DFT results

compound; space group; case; method; remark; result; experiment
Pb₂FeTaO₆; Fm3̄m; +3% uniaxial strain along [111], other dimensions held; SevenNet-l3i5 (machine-learned potential); not the ground state; "ΔE vs. the undeformed cell 9.624 meV/atom; σ_uniaxial (tensile > 0) 7.308 GPa"; -
CdZn₂O₃; Imm2; +0.75% biaxial strain in the (001) plane; PBEsol; without LO-TO splitting; ω_max(Γ) 525 1/cm; -
Cs-I; -; -; PBE+D4; -; "mean density of states in a window of roughly ±0.2 eV centred on EF 1.277 states/eV per atom; mean magnitude of the group velocity on the Fermi surface 5.373 10⁵ m/s"; -
HgTe; P3221; -; PET-OMAD-S (machine-learned potential); without LO-TO splitting; ω_max(Γ) 169 1/cm; HgTe (zinc blende, F-43m): highest zone-centre phonon = 116 cm⁻¹ (film, 1.5 K, resonant Raman scattering)